Crystal  Space group  System  measured  Functional  Result
rhombohedral Cr₂O₈Sr₃  R3̄m  +1.5% [0001] uniaxial strain  -  DFT-LDA  calculated band gap 0.00 eV
trigonal As₃Ga₂In₂N  P3m1  -  -  r2SCAN meta-GGA  lattice constant a 3.975 Å; lattice constant c 13.22 Å; density 5.579 g/cm³; mean distance to the nearest neighbour 2.370 Å
Ti2Co2Pd2GaAl  P-4m2  -  -  r2SCAN meta-GGA  energy of formation -0.62 eV per atom
CY₂ electride  -  -  volume 22.71 Å³/atom (diffraction)  vdW-DF-C09  volume 22.1 Å³ per atom
trigonal Hf₂S₄Se₂Sn  P3m1  -  -  TASK  hole mass (harmonic mean over directions) 0.385 m_e; median energy of the optical transitions 6.148 eV
monoclinic BeCdMg₄S₆  P2/m  -  -  HSE06 hybrid DFT  calculated smallest direct gap 3.114 eV; hole mass (harmonic mean over directions) 0.653 m_e
monoclinic AsIn₃Sb₂  Cm  -  -  mBEEF  calculated band gap 0.00 eV
rhombohedral Sn₂Te₃  R3̄m  ε_biax = +1.5% in the (0001) plane  -  rVV10  lattice constant a 4.419 Å; lattice constant c 60.23 Å; density 6.066 g/cm³; mean distance to the nearest neighbour 3.057 Å; shortest distance from Sn to its first shell of neighbours 3.013 Å; longest distance from Sn to its first shell of neighbours 3.417 Å
Ac2OH4  R-3m  -  -  DFT (PBEsol)  volume 13.5 Å³ per atom
orthorhombic Cr₂N₅Nb₂Ta  Imm2  -  -  HISS  net moment 0.49 μB per atom
Hf6AlGaN2  Amm2  -  -  DFT (PBEsol)  energy of formation -1.10 eV per atom
rhombohedral CdGe₂  R3̄m  -  -  DFT (PBEsol)  elastic Debye temperature 197.5 K